Computed values

Task: estimate the DFT (PBEsol) result for the (010) facet of ordered Mg0.5Cd0.5S0.5Se0.5 in Pm (10.4 Å film).
Answer: calculated smallest direct gap 2.102 eV

Q: What does MS-B86bl give for L-Mg2NF?
A: The calculated smallest direct gap is 2.631 eV.

Task: estimate the HSE12s result for the (100) facet of Ag2MgGeO4 in I-4 (12.5 Å film).
Answer: calculated smallest direct gap 1.998 eV

Task: estimate the HISS result for the (100) surface of K2PtH4 in P42/mnm (5.6 Å film).
Answer: calculated smallest direct gap 4.597 eV

Task: estimate the HISS result for the (100) facet of AlB2N2P in I-4m2 (7.4 Å film).
Answer: calculated smallest direct gap 2.053 eV

Q: What does DFT (PBEsol) give for the (100) surface of RbAuSe in Cmcm (13.5 Å film)?
A: The calculated smallest direct gap is 1.724 eV.

Task: estimate the hybrid DFT (HSE06) result for the (010) facet of Zn2CdS3 in Cc (11.7 Å film).
Answer: calculated smallest direct gap 3.098 eV

Task: estimate the hybrid DFT (HSE06) result for the (11-20) facet of Pd2ZrO6 in P-31m (5.1 Å film).
Answer: calculated smallest direct gap 2.076 eV

Q: What does hybrid DFT (HSE06) give for the (11-20) facet of ordered Sn0.2Ge0.8S0.4Te0.6 in R3m (6.1 Å film)?
A: The calculated smallest direct gap is 1.250 eV.

Q: What does WC give for the (110) facet of VN in I4_1md (7.5 Å film) (remark: doubtful: the gap is so narrow that the bands may be crossed or inverted)?
A: The calculated smallest direct gap is 0.113 eV.

Task: estimate the HISS result for the (010) facet of ordered AlAs0.6Sb0.4 in Imm2 (10.4 Å film).
Answer: calculated smallest direct gap 1.800 eV

Q: What does DFT (LDA) give for the (010) facet of SrSiO3 in Pna2_1 (16.9 Å film)?
A: The calculated smallest direct gap is 3.965 eV.

Task: estimate the HISS result for the (100) surface of Zn2GaNO2 in Cmc21 (9.6 Å film).
Answer: calculated smallest direct gap 3.692 eV

Q: What does hybrid DFT (HSE06) give for the (010) surface of Mg2SiO4 in Fddd (7.0 Å film)?
A: The calculated smallest direct gap is 5.059 eV.
Experimentally, bulk Mg2SiO4 (Pnma) has an optical gap of 8.4 eV (optical absorption and reflectivity).

Q: What does HSEsol+SOC give for the (100) facet of SrB2C2 in P4/mbm (5.4 Å film)?
A: The calculated smallest direct gap is 2.327 eV.

Task: estimate the r2SCAN+SOC result for ordered Cd0.2Zn0.8S0.2Se0.8 in I-4m2.
Answer: calculated smallest direct gap 1.518 eV

Task: estimate the hybrid DFT (HSE06) result for the (100) facet of Cu2BeBr4 in I-42m (5.6 Å film).
Answer: calculated smallest direct gap 4.139 eV

Task: estimate the hybrid DFT (HSE06) result for A-type Y2O3 in P-3m1.
Answer: calculated smallest direct gap 6.080 eV
In the lab, Y2O3 (cubic, Ia-3) shows a band gap of 5.6 eV.

Task: estimate the mTASK result for Cd5S3Se2 in Imm2.
Answer: calculated smallest direct gap 2.436 eV

Q: What does hybrid DFT (HSE06) give for the (10-10) facet of ZnCaO2 in P3_121 (6.3 Å film)?
A: The calculated smallest direct gap is 3.710 eV.

Q: What does hybrid DFT (HSE06) give for the (010) facet of double perovskite WMgCa2O6 (8.3 Å film)?
A: The calculated smallest direct gap is 3.585 eV.

Q: What does HISS+SOC give for the (11-20) facet of SnPb2SeTe2 in P3m1 (8.9 Å film)?
A: The calculated smallest direct gap is 1.219 eV.

Q: What does DFT (PBEsol) give for the (110) facet of MoZnO4 in P2/c (10.8 Å film)?
A: The calculated smallest direct gap is 2.522 eV.
Experimentally, bulk MoZnO4 (wolframite, P2/c) has a band gap of 3.22 eV.

Task: estimate the HSE12 result for Pb2Sn4S3Se3 in P-3m1.
Answer: calculated smallest direct gap 0.159 eV